Computed values

Compound	Space group	Case	Theory	Remark	Result	experiment
wurtzite BP	P63mc	+1.5% biaxial strain in the (11-20) plane	DD-r²SCANH	-	theoretical E_g (direct) 3.398 eV	BP (F-43m): smallest direct gap 4.25 eV (film, photo- and electroreflectance)
In2GaAlSbP3	Pm	-	PBEsol	-	CBM effective mass 0.14 m₀	-
Zr2NiAu	P4mm	-	LDA	-	N(E) within ~0.2 eV of E_F 0.685 states/eV per atom; mean magnitude of the group velocity on the Fermi surface 3.698 10⁵ m/s	-
Mg2ScNbO6	R3	-	PBEsol	-	enthalpy of formation -2.99 eV/atom	-
In2GaAsSb2	P-4m2	-	r2SCAN	-	volume per atom 30.8 Å^3/atom	-
TiTaW2Si2	Fmm2	-	MACE-MPA-0 (machine-learned potential)	-	Hill shear modulus 124.4 GPa; Hill Young's modulus E_H 323.2 GPa; Poisson's ratio (Voigt–Reuss–Hill average) 0.298; longitudinal acoustic velocity (polycrystalline average) 5.998 km s⁻¹; transverse acoustic velocity v_T in polycrystalline form 3.215 km s⁻¹; θ_D^el 433.4 K	-
AgCuN2	C2/m	-	PBEsol	-	N(E) within ~0.2 eV of E_F 0.526 states/eV per atom; mean magnitude of the group velocity on the Fermi surface 3.431 10⁵ m/s; ħω_p (directional average) 4.312 eV; mean ρ_0 × λ over crystal directions 11.24 10⁻¹⁶ Ω m²	-
RbKNaRhH6	P3m1	-	r2SCAN	-	volume per atom 17.1 Å^3/atom	-
Ca2AuN	R3m	-	HSE06	-	enthalpy of formation -0.73 eV/atom	-
CaAc2O4	I4/mmm	-	r2SCAN	-	lowest optical phonon frequency at Γ (imaginary shown as negative) -115.6 cm⁻¹	-
RbNa2AgO2	Pnnm	using the RbNa2AuO2 cell parameters	HSE06	-	mean nearest-neighbor separation 2.263 angstrom; avg. NN distance at the Ag site (2 neighbors) 2.020 angstrom	-
InGa4Sb2P3	Cm	-	PBEsol	-	hardness (Vickers, empirical estimate) 5.784 GPa; longitudinal acoustic velocity (polycrystalline average) 4.818 km s⁻¹; transverse acoustic velocity v_T in polycrystalline form 2.765 km s⁻¹; θ_D^el 316.1 K	-
ScCo2Sn	Fm-3m	+1.5% biaxial strain in the (001) plane	PBEsol	-	lowest optical phonon frequency at Γ (imaginary shown as negative) 175.8 cm⁻¹	-
WRuIrRh	F222	-	LDA	-	theoretical energy gap 0.00 eV	-
Ca3PBrI2	Pm	using the Cd3PBrI2 cell parameters	r²SCAN+SOC	-	theoretical energy gap 2.49 eV	-
Mg5S3Te2	I-4m2	-	rVV10	-	CBM effective mass 0.22 m₀	-
AlGa3Te6	P1	-	r2SCAN	-	direction-averaged hole mass m_h (harmonic mean) 0.410 m₀	-
WMo3Ru4	P-6m2	-	PBEsol	without LO-TO splitting	highest optical phonon frequency at Γ 230 cm⁻¹	-
BN	F-43m	+2.4% biaxial strain in the (110) plane	PBEsol on HSE06 bands+SOC	-	μ_n (directional avg., T = 300 K) 860.3 cm2/V·s; mean electron mobility in the plane of strain at 300 K 854.8 cm2/V·s; electron mobility perpendicular to the strained plane at 300 K 871.1 cm2/V·s; direction-averaged hole drift mobility at 300 K 381.3 cm2/V·s; μ_p (∥ strained plane, avg., 300 K) 232.3 cm2/V·s; hole mobility perpendicular to the strained plane at 300 K 679.3 cm2/V·s	BN (cubic, F-43m): hole mobility 500 cm²/(V s) (300 K, p-type, acceptor concentration 5e18 cm-3); BN (zincblende, F-43m): electron mobility 200 cm²/(V s) (n-type, highest achieved, donor density 6e16 cm-3)
BeCd3S4	P-43m	-0.5% isotropic strain within the (001) plane	HSE06	-	theoretical energy gap 2.78 eV	-
K2PdF3Cl	Amm2	-	PBEsol	-	Hill shear modulus 11.07 GPa; Hill Young's modulus E_H 28.18 GPa; Poisson's ratio (Voigt–Reuss–Hill average) 0.273; longitudinal acoustic velocity (polycrystalline average) 3.261 km s⁻¹; transverse acoustic velocity v_T in polycrystalline form 1.821 km s⁻¹	-
Mg2ZrO4	C2/m	-	PBEsol+U	-	direction-averaged hole mass m_h (harmonic mean) 0.953 m₀; Hill shear modulus 55.84 GPa; Hill Young's modulus E_H 146.8 GPa; Poisson's ratio (Voigt–Reuss–Hill average) 0.315; longitudinal acoustic velocity (polycrystalline average) 7.471 km s⁻¹	-
SiO2	P6322	+2.4% uniaxial strain along [0001]	AM05	-	theoretical E_g (direct) 5.656 eV	unstrained SiO2 (P42/mnm): optical gap 8.75 eV (single crystal, 290 K, optical absorption threshold)
Rb2AuBr	R3m	-	r2SCAN	-	enthalpy of formation -1.15 eV/atom	-
ZrTi2Te6	P-31m	-	rVV10	-	volume per atom 29.2 Å^3/atom	-
InAl4P2Sb3	Cm	-	LDA	-	theoretical energy gap 0.67 eV	-
HfTiZr6	Cmmm	-	r2SCAN	-	volume per atom 22.2 Å^3/atom	-
Cu3Ga3SiSe8	P-4	-	PET-OMAD-S (machine-learned potential)	without LO-TO splitting	highest optical phonon frequency at Γ 409 cm⁻¹	-
YSbO4	I41/a	-	r2SCAN	-	theoretical E_g (direct) 3.330 eV	-
Rh3PtAl4	P4/mmm	-	HSE06	-	lowest optical phonon frequency at Γ (imaginary shown as negative) 79.49 cm⁻¹	-
LiInAs	P-3m1	using the LiInP cell parameters	PBEsol+D3(BJ)	-	theoretical energy gap 0.16 eV	-
TaNb2Pd3	P4/mmm	-	SG4	-	enthalpy of formation -0.32 eV/atom	-